DFT results

crystal & space group & case & method & remark & result & experiment \\
\hline
MgZn2P2 & P-3m1 & (11-20) surface, 3.9 Å film & DFT-PBEsol & - & surface formation energy 0.78 J m-2 & - \\
triclinic MgZn7S7Te & P1, #1 & Zn-site Bi (site 3 of 7), site fraction 1/14 & DFT (r2SCAN) & - & computed largest Eg near the Fermi energy 1.311 eV; computed ε(lowest unoccupied) − ε(highest occupied) 0.000 eV & - \\
NbCu2 & - & (110) slab, t_film ≈ 10 Å, surface ∥ parent {100}_cubic, outermost Cu → Ag & DFT-PBEsol & - & mean nearest-neighbour (NN) spacing 2.562 Å; separation of the outermost nuclei along the surface normal 8.166 Å; shortest interatomic distance between a substituted site and the remainder of the film 2.701 Å & - \\
orthorhombic Cs2PdS2 & Immm, #71 & S-site Cl, site fraction 1/14 & hybrid DFT (HSE06) & - & computed largest Eg near the Fermi energy 1.371 eV; computed ε(lowest unoccupied) − ε(highest occupied) 1.371 eV; total spin magnetic moment of the cell 1 μB; largest single-site spin moment (m_max) 0.556 μB & - \\
tetragonal SrCa4Mg & P4/mmm, #123 & - & DFT-PBEsol & - & mean atomic volume 39.1 Å³ per atom & - \\
orthorhombic Ti4Co3Ni & Amm2, #38 & - & hybrid DFT (HSE06) & - & density of states N(E) averaged over approximately EF ± 0.4 eV 0.491 states/eV per atom & - \\
orthorhombic Pd2Sn (010) & Pnma, #62 & slab thickness = 8.7 Å & DFT (r2SCAN) & - & vacuum work function 4.66 eV & - \\
cubic Rb2ReCl6 & Fm-3m, #225 & - & hybrid DFT (HSE06) & not the ground state & mean atomic volume 29.6 Å³ per atom & - \\
tetragonal Na2LiPSe4 & I-4, #82 & - & PET-OMAD-S+D3(BJ) (machine-learned potential) & - & formation energy from the elements -0.73 eV atom⁻¹ & - \\
Cd4ZnSTe4 & R3m & (11-20) surface, 4.4 Å film & DFT (LDA) & - & VBM depth below vacuum 5.66 eV & - \\
HfVBi & I4/mmm & - & DFT-PBEsol & - & magnetization M 0.20 μB/atom & - \\
trirutile magnesium tantalate & - & Ta-site Au, site fraction 1/8 & hybrid DFT (HSE06) & doubtful & computed largest Eg near the Fermi energy 2.333 eV & undoped MgTa2O6 (P42/mnm): band gap 4.28 eV (absorption edge in optical transmission) \\
orthorhombic ScAsTe (010) & Pnma, #62 & slab thickness = 9.7 Å & DFT (r2SCAN) & - & mean nearest-neighbour (NN) spacing 2.759 Å; separation of the film's two opposite outermost atomic planes 8.095 Å; minimum atomic pair distance r_min 2.496 Å & - \\
Pt3Pd3GeSi2 & P3 & neutral O interstitial, 27-atom cell & v2-sregTM & - & density of states N(E) averaged over approximately EF ± 0.4 eV 0.298 states/eV per atom & - \\
NbPt4Pd2 & - & (110) slab, about 11 Å thick, orientation given in the ordered crystal's axes, with zinc in place of the outermost palladium & DFT (r2SCAN) & - & vacuum work function 5.02 eV & - \\
L12 CrPt3 & Pm-3m & Sb substituting for Cr, 1 in 8 & HSEsol & - & density of states N(E) averaged over approximately EF ± 0.4 eV 0.741 states/eV per atom; DOS spin polarization near EF 35.02 %; largest single-site spin moment (m_max) 3.424 μB & - \\
orthorhombic Zr8Au4Zn3Hg & Immm, #71 & - & DFT-PBEsol & - & crystallographic density Dx 10.64 g/cm³; mean nearest-neighbour (NN) spacing 2.928 Å; length of lattice vector a 6.029 Å; lattice constant b 8.283 Å; length of lattice vector c 11.96 Å; Zn–neighbour distance averaged over the 12 closest atoms 2.968 Å & - \\
LaAl2Si2 & P-3m1 & neutral N interstitial, 45-atom cell, from the pure elements & r²SCAN+SOC & doubtful: it includes the strain energy of another functional's geometry & defect formation energy -0.91 eV & - \\
tetragonal V4Ru3Co & P4/mmm, #123 & - & vdW-DF2 & - & density of states N(E) averaged over approximately EF ± 0.4 eV 1.547 states/eV per atom; DOS spin polarization near EF 0.07 %; largest single-site spin moment (m_max) 1.157 μB & - \\
tetragonal LaIrPtSi2 (100) & P4/nmm, #129 & slab thickness = 6.3 Å & mBEEF & - & computed VBM–CBM gap 0.00 eV & - \\
tetragonal ordered Ge0.5Si0.5O2 & I-4, #82 & - & DD-RSH-CAM & - & computed largest Eg near the Fermi energy 10.08 eV; computed ε(lowest unoccupied) − ε(highest occupied) 10.08 eV & - \\
monoclinic In3GaAl6As6Sb4 & C2, #5 & - & DFT-PBEsol & - & average electron effective mass 0.06 m₀ & - \\
trigonal HfSeTe & P3m1, #156 & Se-site As (site 1 of 4), site fraction 1/16 & rVV10 & - & density of states N(E) averaged over approximately EF ± 0.4 eV 0.227 states/eV per atom & - \\
orthorhombic YAlC (110) & Cmcm, #63 & slab thickness = 6.5 Å & DFT (r2SCAN) & - & surface formation energy 1.93 J m-2 & - \\